DFT results

Q: What does DFT-PBEsol give for LiNbO3-type TaLiO₃?
A: The average electron effective mass is 0.98 m_e.

Q: What does r2SCAN+rVV10 give for Sn₂SeS (P1̄) (superlattice, 4/4 stacking)?
A: The harmonic average of the effective mass of holes over crystal directions is 0.148 m_e.

Task: estimate the DFT-HSE06 result for Sn₂Mg₂SbPAs₂ (P1) (superlattice, 1/1 stacking).
Answer: volumetric mass density 4.301 g/cc, ⟨d_NN⟩ 2.596 Å, cell parameter a 6.103 Å, lattice parameter b 6.196 Å, lattice parameter c 7.381 Å and average distance d_avg from P to the 4 nearest atoms 2.553 Å

Task: estimate the DFT-r2SCAN result for alpha-PbO2-type SnO₂ (Pbcn).
Answer: volumetric mass density 6.997 g/cc, ⟨d_NN⟩ 2.038 Å, cell parameter a 4.739 Å, lattice parameter b 5.753 Å, lattice parameter c 5.248 Å and average distance d_avg from Sn to the 6 nearest atoms 2.072 Å
Measurements on SnO2 (Pbcn) find a = 4.714, b = 5.727, c = 5.214 Å (powder, X-ray diffraction, on the paper's own axes). Measurements on SnO2 (tetragonal, P42/mnm) find a density of 6950 kg/m³ (293 K).

Task: estimate the DFT (LDA) result for SrNiRuSiGe (Imm2) (1 + 1 superlattice).
Answer: calculated energy band gap 0.00 eV

Task: estimate the DFT-r2SCAN result for Pb₂Ag₂La (I4/mmm).
Answer: V/N 26.5 Å³/atom

Task: estimate the DFT-HSE06 result for Ag₄Si₂TeSSe₄ (Cm) (superlattice, 1/1 stacking).
Answer: V/N 25.3 Å³/atom

Task: estimate the DFT-PBEsol result for Ni₂TeSe₆ (P3̄1m).
Answer: V/N 19.7 Å³/atom

Task: estimate the DFT-r2SCAN result for MoNbN₂ (P6₃/mmc).
Answer: enthalpy of formation -0.93 eV per atom

Task: estimate the OFR2 result for InNiCoMg (F4̄3m).
Answer: near-Fermi-level density of states (DOS, window half-width ≈ 0.4 eV) 0.599 states/eV per atom, spin polarization near the Fermi level -13.11 % and maximum spin magnetic moment on a single atom 0.944 μB

Task: estimate the DFT-r2SCAN result for Bi₂NbTaTi₂ (P4mm) (superlattice, 1/1 stacking).
Answer: V/N 19.7 Å³/atom

Q: What does optB86b-vdW give for AlMn₃Cr₂ (P4/mmm)?
A: The enthalpy of formation is -0.17 eV per atom.

Q: What does MACE-MPA-0 (machine-learned potential) give for RhMnAu₂S₄ (P2) (superlattice, 1/1 stacking)?
A: The bulk modulus K is 63 GPa.

Task: estimate the DFT-PBEsol result for GdKS₂ (R3̄m).
Answer: harmonic average of the effective mass of holes over crystal directions 0.489 m_e and maximum spin magnetic moment on a single atom 6.776 μB

Q: What does DFT-HSE06 give for Pt4CoNi (P4/mmm) (1 + 1 superlattice)?
A: The calculated energy band gap is 0.00 eV.

Task: estimate the r2SCAN+rVV10 result for a nanosheet of SnAt₂ (parallel-stacked bilayer, At on top of At).
Answer: ionisation energy 5.40 eV